Simulation summary

formula	symmetry	case	functional	computed band gap [eV]	experimental value
ZrNbSe2Te2	P2/m	-	PBEsol	0.00	-
Pb₃S₂Se	P-3m1	biaxially strained by +1.6% in the (0001) plane	HSE06	0.31	-
MgZn₂S₂Se	P3m1	+3% biaxial strain parallel to (0001), zero out-of-plane strain	HSE06@PBE	2.41	-
Zn₄S₃Te	P3m1	-	HSE06	1.30	-
Ba3ZrTi2O9	P4/mmm	-1.2% biaxial strain in the (001) plane	PBEsol	1.84	-
Ge9C	Cm	+1.5% biaxial strain in the (010) plane	r2SCAN	0.00	-
TiO₂	P4₂/nmc	-	HSE06	4.03	TiO2 (anatase, I41/amd): band gap 3.2 eV
HfNbO₄	P-4m2	under uniaxial strain of +1.5% in the [100] direction	BLYP	0.00	-
SrCaHfIrO6	I-4	+2.25% uniaxial strain along [100]	PBE	0.00	-
InTe	R3m	-	PW91	0.30	InTe (I4/mcm): band gap 0.22 eV (polycrystal, optical absorption)
Sb₄Se₃SI₄	Pm	-	PBE0@PBE	2.57	-
Li₇NbO₆	R3	biaxially strained by +1% in the (0001) plane	HSE06@PBE	5.79	-